## Ba1 N1 Na1 (P4/nmm, no. 129)
DFT-HSE06 results
calculated least direct gap: 0.61 eV

## ordered Rb0.5Li0.5Cl (P3_121, no. 152)
DFT-r2SCAN results
calculated least direct gap: 5.90 eV

## Ga3 K2 Se4 (P-6m2, no. 187)
DFT-HSE06 results
calculated least direct gap: 1.93 eV

## Na2 O5 Si2 (Cc, no. 9)
DFT-HSE06 results
calculated least direct gap: 6.09 eV

## Ca2 Na3 O6 Ta1 (Fddd, no. 70)
DFT-HSE06 results
calculated least direct gap: 5.98 eV
calculated band gap with spin-orbit coupling: 5.92 eV

## LuSeI (Pmmn)
r2SCAN+D4 results
calculated least direct gap: 2.55 eV

## Ge1 O10 U1 V2 (C2/c, no. 15)
DFT-HSE06 results
calculated least direct gap: 3.63 eV

## Ge2 O7 Rb2 Si2 (P-3m1, no. 164)
DFT-HSE06 results
calculated least direct gap: 4.86 eV

## Ge1 Li2 Te2 (P-3m1, no. 164)
DFT-HSE06 results
calculated least direct gap: 1.60 eV

## CoAs2 (P21/c)
DFT-HSE06 results
calculated least direct gap: 0.40 eV
lab value: band gap 0.35 eV (thermal gap, approximate)

## Ir1 P1 Ti1 (F-43m, no. 216)
DFT-HSE06 results
calculated least direct gap: 2.15 eV

## rock-salt CaS (Fm-3m)
DFT-HSE06 results
calculated least direct gap: 4.30 eV
lab value: smallest direct gap 5.34 eV

## As2 Ca1 Cd2 (P-3m1, no. 164)
DFT-HSE06 results
calculated least direct gap: 1.02 eV

## Cl2 Lu2 Si1 (R-3m, no. 166)
DFT-HSE06 results
calculated least direct gap: 0.84 eV

## Cd1 Cs1 Na1 Se2 (I-4m2, no. 119)
DFT-HSE06 results
calculated least direct gap: 2.25 eV

## O2 Rb1 Y1 (R-3m, no. 166)
DFT-HSE06 results
calculated least direct gap: 5.34 eV

## cubic perovskite CsZnF3
DFT-r2SCAN results
calculated least direct gap: 5.33 eV

## Ga2 O8 Sr3 Ti1 (Pca2_1, no. 29)
DFT-HSE06 results
calculated least direct gap: 4.19 eV

## KMgBi (P4/nmm)
DFT-HSE06 results
calculated least direct gap: 1.05 eV
lab value: band gap 0.02 eV (single crystal, 5.2 K, scanning tunnelling spectroscopy)

## double perovskite Sr2AlTaO6 (Fm-3m)
r2SCAN+rVV10 results
calculated least direct gap: 4.18 eV

## Hg1 O6 Sr2 U1 (R-3m, no. 166)
DFT-HSE06 results
calculated least direct gap: 4.01 eV

## Cs2PdC2 (P-3m1)
DFT-HSE06 results
calculated least direct gap: 2.61 eV

## Li1 O9 Re1 V2 (P4/n, no. 85)
DFT-HSE06 results
calculated least direct gap: 2.40 eV
density: 3.29 g/cm³

## K2Li2ZrSe4 (C222)
DFT-HSE06 results
calculated least direct gap: 3.31 eV